SCAN predicts that NaCuZnTe$_2$ (sodium copper zinc telluride) [P3m1, #156] has an atomic volume of 25.3 Å3/atom. r2SCAN+rVV10 predicts that Ba$_{11}$Sb$_4$Te$_5$ [Cc, #9] has an atomic volume of 42.1 Å3/atom. r2SCAN meta-GGA gives ScFeP (scandium iron phosphide) [Pnma, #62] an atomic volume of 14.4 Å3/atom. r2SCAN meta-GGA predicts that Ni$_3$GeSbAs [Cmcm, #63] has an atomic volume of 14.9 Å3/atom. r2SCAN meta-GGA gives LiWSbO$_6$ [P-42$_1$m, #113] an atomic volume of 11.1 Å3/atom. r2SCAN meta-GGA gives the W-Ni-Pt compound W$_2$NiPt$_3$ [Pmmn, #59] an atomic volume of 14.5 Å3/atom. r2SCAN meta-GGA gives Fe$_6$CoSb$_4$ (iron cobalt antimonide) [P4/mmm, #123] an atomic volume of 18.1 Å3/atom. r2SCAN+rVV10 predicts that Cs$_4$HfIn$_4$SiP$_8$ [I222, #23] has an atomic volume of 29.4 Å3/atom. r2SCAN meta-GGA predicts that the Mn-Ir-Au-Al compound Mn$_2$Ir$_2$Au$_2$Al [I4/mmm, #139] has an atomic volume of 15.0 Å3/atom. r2SCAN meta-GGA gives Hf$_2$Mo$_3$C$_5$ (hafnium molybdenum carbide) [P6$_3$/mmc, #194] an atomic volume of 11.1 Å3/atom. r2SCANh predicts that BiCu$_{15}$MgZn$_8$Ge$_7$S$_{32}$ [P-4, #81] has an atomic volume of 19.1 Å3/atom. r2SCAN meta-GGA gives the Ba-Rh-Sn compound BaRh$_2$Sn [P6$_3$/mmc, #194] an atomic volume of 25.3 Å3/atom. r2SCAN+rVV10 predicts that Na$_2$SeO$_4$ (sodium selenate) [Fddd, #70] has an atomic volume of 13.3 Å3/atom. HSE06+D3 predicts that In(OH)$_2$F [P2$_1$, #4] has an atomic volume of 10.1 Å3/atom. r2SCAN meta-GGA gives Zr$_3$NiP$_2$ (zirconium nickel phosphide) [Pnma, #62] an atomic volume of 16.8 Å3/atom. r2SCAN meta-GGA predicts that BaSrAlTaO6 [P4/nmm] has an atomic volume of 12.2 Å3/atom. r2SCAN+rVV10 predicts that In$_4$SbP$_3$ [I-42m, #121] has an atomic volume of 27.5 Å3/atom. r2SCAN meta-GGA gives HfZr3C4 [Cmmm] an atomic volume of 12.9 Å3/atom. r2SCAN+U+rVV10 gives Ba$_{17}$Ti$_{14}$O$_{44}$(O$_2$) [Immm, #71] an atomic volume of 13.8 Å3/atom. r2SCAN meta-GGA predicts that TlBiS$_2$ (thallium bismuth sulfide) [R-3m, #166] has an atomic volume of 27.3 Å3/atom. Experimentally, it has a volume of 26.59 Å³/atom (295 K, diffraction). r2SCAN meta-GGA predicts that FeCoSi [Pnma] has an atomic volume of 11.0 Å3/atom. DFT (PBEsol) predicts that TiCrFe$_2$Sb$_2$ (titanium chromium iron antimonide) [I-42d, #122] has an atomic volume of 15.8 Å3/atom. r2SCAN meta-GGA predicts that Be$_3$GePN$_5$ [Pna2$_1$, #33] has an atomic volume of 8.4 Å3/atom. r2SCAN meta-GGA gives ZnBeGe$_2$N$_4$ [I-4, #82] an atomic volume of 10.3 Å3/atom. HSE06 hybrid DFT gives RaGeSi5N8 [No. 31] an atomic volume of 12.4 Å3/atom. r2SCAN meta-GGA gives the Ti-Ag-Al compound Ti$_3$Ag$_2$Al$_4$ [Cmmm, #65] an atomic volume of 16.2 Å3/atom. r2SCAN+U predicts that IrVO$_4$ (iridium vanadium oxide) [P2$_1$, #4] has an atomic volume of 10.2 Å3/atom. r2SCAN meta-GGA gives Ta$_2$Te$_2$O$_{11}$ [P-1, #2] an atomic volume of 12.7 Å3/atom. r2SCAN meta-GGA predicts that NaU$_2$N$_3$ (sodium uranium nitride) [P6$_3$/mmc, #194] has an atomic volume of 15.2 Å3/atom. r2SCAN meta-GGA predicts that Li$_{31}$MnO$_8$SeCl$_{15}$ [P4mm, #99] has an atomic volume of 13.5 Å3/atom. HSE06 hybrid DFT gives KNaTa$_2$O$_6$ (potassium sodium tantalum oxide) [R3m, #160] an atomic volume of 12.5 Å3/atom. r2SCAN meta-GGA gives K$_2$Sn$_2$S$_5$ (potassium tin sulfide) [C2/c, #15] an atomic volume of 26.9 Å3/atom.